DFT (LDA) predicts that TlPdMg4 [I422] has a mean density of states in a window of roughly ±0.2 eV centred on EF of 0.363 states/eV per atom.
Stillinger-Weber (force field) predicts that Hg2Cd2S3Te [Pm] has a VRH shear modulus G of 27.03 GPa, an aggregate Young's modulus Y (VRH) of 70.12 GPa, a max. Γ phonon freq. (computed cell) of 358.9 1/cm, a Poisson's ratio (Voigt–Reuss–Hill average) of 0.297, a longitudinal wave velocity of the polycrystalline aggregate of 3.782 km/s and an isotropic aggregate VS of 2.031 km/s.
rMGGAC gives ZrMo3S5Te3 [P3m1] a mean density of states in a window of roughly ±0.4 eV centred on EF of 0.218 states/eV per atom, a spin polarization near the Fermi level of 24.72 % and a largest local magnetic moment (spin contribution) of 0.381 μ_B.
DFT-HSE06 gives GaIn3As4 [Pmm2] a calculated bandgap of 0.46 eV. Measurements on In0.75Ga0.25As (alloy, F-43m) find a band gap of 0.57 eV (12 K, band-to-band photoluminescence peak).
DFT-PBEsol gives SrNiCuSi [R3m] a resistivity ρ at 300 K of 12.5 micro-ohm cm.
DFT (LDA) gives CuAu-ordered InCuS2 [P-4m2] (-1.5% biaxial strain in the (110) plane) a ΔE vs. the undeformed cell of 2.240 meV atom⁻¹ and a mean in-plane stress σ∥ (positive = tensile) of -1.191 GPa.
DFT-r2SCAN gives MoNaCl6 [R-3] (+3% uniaxial strain along [0001]) an average strain perpendicular to the loading direction of -0.787 %.
WC predicts that rhombohedral Al4C3 (+1.12% shear strain between [1-100] and [0001]) has a calculated smallest valence-to-conduction band gap at the same k-point of 1.972 eV.
DFT-r2SCAN gives Al2AgSe3I [Cm] a hole effective mass mh* harmonically averaged over directions of 1.077 m₀.
DFT-r2SCAN gives chalcopyrite GaInP2 (remark: doubtful) a lattice thermal conductivity in the c direction at 300 K of 37.77 W/m-K.
BLYP+U+D3(BJ) predicts that Ag2CuC3N3Se3 [Cm] has a conduction-band effective mass of 0.46 m₀.
DFT-r2SCAN gives PtMg2Si2 [P4/mbm] an atomic volume of 16.8 Å³ per atom.
DFT-HSE06 gives BeZnSnPbBi4 [I-4] a mean density of states in a window of roughly ±0.2 eV centred on EF of 0.078 states/eV per atom.
DFT-HSE06 gives In2PSb [R3m] (at 3 GPa) a calculated bandgap of 0.00 eV.
DFT-PBEsol gives Cd3Ca [Pm-3m] a mean density of states in a window of roughly ±0.2 eV centred on EF of 0.547 states/eV per atom, an avg. Fermi velocity vF of 8.092 10⁵ m/s, a direction-averaged ωp of 7.499 eV and a bulk resistivity × MFP, directional mean of 8.779 10⁻¹⁶ Ω m².
DFT-r2SCAN predicts that Mo3NbTa2 [R-3m] has an E_form of 0.02 eV atom⁻¹.
DFT-r2SCAN gives WScLu5O12 [P1] a static dielectric constant ε0 of 23.9.
SevenNet-0 (machine-learned potential) predicts that Sc3Se2S [Immm] (-1% uniaxial strain along [001]) has a softest optical mode frequency at q = 0 (negative if unstable) of 76.94 1/cm.
DFT-PBEsol gives ZrHfCN [R3m] an e-ph resistivity at 300 K (I ∥ ab) of 10.92 micro-ohm cm, a phonon-limited resistivity along the c axis at 300 K of 11.08 micro-ohm cm, an electron-phonon coupling strength λ of 0.439 and a 300 K electron mean free path of 9.802 nm.
DFT-r2SCAN predicts that V6PtMg [Pm-3] has an atomic volume of 14.0 Å³ per atom.
DFT-r2SCAN predicts that AuNb [Pmma] has an electron-phonon coupling strength λ of 0.427 and a 300 K electron mean free path of 5.496 nm.
TASK gives Ca2HfZrSbP3 [Pm] a calculated bandgap of 0.00 eV.
DFT-HSE06 predicts that SnBi2CaO6 [R3] (+0.5% uniaxial strain along [11-20]) has an atomic volume of 15.1 Å³ per atom.
DFT (LDA) gives Pd5Mg [Cmmm] (at 1.5 GPa) a mean density of states in a window of roughly ±0.2 eV centred on EF of 0.995 states/eV per atom.
DFT-r2SCAN gives InGa3Al2P6 [P3m1] a softest optical mode frequency at q = 0 (negative if unstable) of 45.75 1/cm, an average high-frequency dielectric constant of 8.603 and a directionally averaged long-wavelength refractive index of 2.933.
DFT-HSE06 predicts that TaSi2 [Fddd] (remark: without LO-TO splitting) has a top zone-centre optical mode of 453 1/cm.
DFT-HSE06 gives Ag3Zn2Mg3 [P-62m] a calculated bandgap of 0.00 eV.
OFR2 predicts that AuYSi [P6_3mc] has a mean density of states in a window of roughly ±0.2 eV centred on EF of 0.401 states/eV per atom.
rev-vdW-DF2 gives Ag3GeS4 [I-42m] an atomic volume of 22.8 Å³ per atom.
DFT-HSE06 gives Zr2N2Se [P6_3/mmc] (at 8 GPa) a cell parameter a of 3.589 Å, a c of 12.98 Å, a density of 6.642 g/cm³, a ⟨dNN⟩ of 2.262 Å, a min. Se–1NN distance of 2.849 Å and a maximum first-shell bond length around selenium of 3.155 Å. In experiments on Zr2N2Se (P63/mmc) at ambient pressure, a = 3.64, c = 13.164 Å.
Tersoff (force field) predicts that α-cristobalite SiO2 [P41212] (-0.5% biaxial strain in the (001) plane) has a ΔE vs. the undeformed cell of 0.232 meV atom⁻¹ and a mean in-plane stress σ∥ (positive = tensile) of -0.499 GPa.
DFT-HSE06 predicts that In4B2As3Sb3 [P3m1] has a mean density of states in a window of roughly ±0.4 eV centred on EF of 0.083 states/eV per atom.